Simulation summary

We ran r2SCAN+rVV10 on AgB4Li2Nb (space group No. 187) and found that its volume per atom is 10.8 Å^3/atom. As measured, GaRu (Pm-3m) has a volume of 13.64 Å³/atom (diffraction). When CsCl-type GaRu is calculated with r²SCAN, the volume per atom is 13.5 Å^3/atom. When LaP6Si2 (space group No. 36) is calculated with r2SCAN+rVV10, the volume per atom is 20.8 Å^3/atom. We ran r2SCAN+rVV10 on ClLuS (space group No. 59) and found that its volume per atom is 25.1 Å^3/atom. We ran r²SCAN on HfH3 (space group Pm-3n) and found that its volume per atom is 6.8 Å^3/atom. When MgS4Si (space group No. 12) is calculated with r2SCAN+rVV10, the volume per atom is 24.1 Å^3/atom. Measurements on CsF (Fm-3m) find a volume of 27.11 Å³/atom (diffraction). When rock-salt CsF (space group No. 225) is calculated with r²SCAN, the volume per atom is 27.2 Å^3/atom. We ran r²SCAN on AgOsSc2 (space group No. 225) and found that its volume per atom is 17.8 Å^3/atom.